InTe (P63/mmc) / HSE06 / theoretical band gap 1.0 eV; vs lab value: InTe (P63/mmc): band gap 1.8 eV (film, 2 layers, scanning tunnelling spectroscopy)
ordered Si1.5Ge1.5N4 (C2) / HSE06@PBE / theoretical band gap 4.5 eV
lanthanum lutetium oxide (001) (P2_1/m), 13.3 Å thick layer / PBE0@PBE / theoretical band gap 4.9 eV; vs lab value: LaLuO3 (Pnma): optical gap 5.6 eV (at an unstated temperature, on a single crystal)
ordered As2Se0.5S2.5, two-dimensional (2D) nanosheet / HSEsol / theoretical band gap 3.1 eV
Sn2GeSe6 (R-3), two-dimensional (2D) nanosheet, 2 layers thick / LDA / theoretical band gap 0.2 eV
SnTiSe4O12 (P-1) / r²SCAN+rVV10 / theoretical band gap 3.0 eV
BiSnSbTe4 (P2_1/m) / HSE06@PBE (remark: doubtful: the step to a band edge, which was taken from another method's bands, may not hold here) / theoretical band gap 0.5 eV
gallium telluride, two-dimensional (2D) nanosheet / TPSS / theoretical band gap 1.6 eV
tetragonal Ni2BaAs2 (101) (I4/mmm), 3.8 Å thick layer / PBEsol / theoretical band gap 0.0 eV; vs lab value: bulk Ni2BaAs2 (I4/mmm): band gap 0 eV (metallic, no gap)
ordered Ge0.5Si0.5P, two-dimensional (2D) nanosheet / PBE0@PBE / theoretical band gap 3.1 eV
alpha-cristobalite silica (001) (P4_12_12), 10.6 Å thick layer / PBE+D3(BJ) / theoretical band gap 3.8 eV; vs lab value: bulk SiO2 (amorphous): band gap 8.9 eV (approximate)
ordered Sn0.5Ge0.5Se (Pmc2_1), two-dimensional (2D) nanosheet, 3 layers thick / PBE0@PBE / theoretical band gap 1.6 eV
Ta2NaKO6 (R3) / HSE06@PBE / theoretical band gap 6.4 eV
Ta2O5 (Pmmn), (010) surface, 19.5 Å film / HSE06@PBE / theoretical band gap 2.8 eV; vs lab value: bulk Ta2O5 (phase not stated): band gap 4.2 eV (300 K)
B2NP (11-20) (R3m), 8.7 Å thick layer / HSE06@PBE / theoretical band gap 1.1 eV
Si3Ge2Sn (11-20) (P3m1), H-passivated thin film, t = 6.0 Å / HSE06 / theoretical band gap 2.1 eV
Ba2SrZr2SnO9 (P3m1) / PBE0@PBE / theoretical band gap 6.5 eV
tin disulfide (110) (I-42d), 8.1 Å thick layer / HSE06@PBE / theoretical band gap 2.7 eV; vs lab value: bulk SnS2 (P-3m1): band gap 2.2 eV (298 K, direct)
diamond cubic Si (Fd-3m), (111) surface, 6.3 Å film, hydrogen-capped / PBE / theoretical band gap 1.4 eV; vs lab value: bulk Si (diamond structure, Fd-3m): band gap 1.1 eV (0 K)
CSi3 (11-20) (R3m), 9.9 Å thick layer / PBE / theoretical band gap 0.0 eV
rock-salt tin(II) telluride (001), 19.2 Å thick layer / PBE / theoretical band gap 0.4 eV; vs lab value: bulk SnTe (NaCl type, Fm-3m): band gap 0.3 eV
MnP2SnS6, two-dimensional (2D) nanosheet / HSE06 / theoretical band gap 2.2 eV
Cd4RbK3Cl12 (Im-3m) / HSE06@PBE / theoretical band gap 3.0 eV
ordered In0.5Al0.5N (010) (Pna2_1), 10.0 Å thick layer / HSE06@PBE / theoretical band gap 2.4 eV; vs lab value: In0.5Al0.5N (alloy, wurtzite, P63mc): optical gap 2.56 eV (film, sputtered on sapphire, degenerate n-type 10^20-10^21 cm-3, Burstein-Moss shifted)
bismuth telluroiodide (P3m1) / PBE+D3(BJ) / theoretical band gap 1.1 eV; vs lab value: band gap 0.38 eV (trigonal layered ambient-pressure phase)
Al5As3Sb2 (C2) / HSE06@PBE / theoretical band gap 1.9 eV
Zn2InYSi2N6 (P1) / r²SCANh / theoretical band gap 3.0 eV
Mg2Na2SbAs (110) (Pmma), 6.7 Å thick layer / LDA / theoretical band gap 0.5 eV
wurtzite gallium nitride (10-10), 11.0 Å thick layer / PBE / theoretical band gap 1.6 eV; vs lab value: bulk GaN (P63mc): band gap 3.36 eV (bulk)
ordered Sc0.5In0.5N (P4/mmm) / HSE06 / theoretical band gap 1.7 eV
K4Ag2SbBi (Amm2) / LDA / theoretical band gap 0.8 eV
rhodium(III) oxide (R-3c) / HSE06 / theoretical band gap 2.4 eV; vs lab value: band gap 1.4 eV (I)